How well do first-principles methods describe BaMo2(P2O7)2 (C2/c)?

### Volume
| source | value | notes |
|---|---|---|
| r2SCAN+U | 13.27 Å³/atom | calculated |
| experiment | 13.07 Å³/atom | diffraction |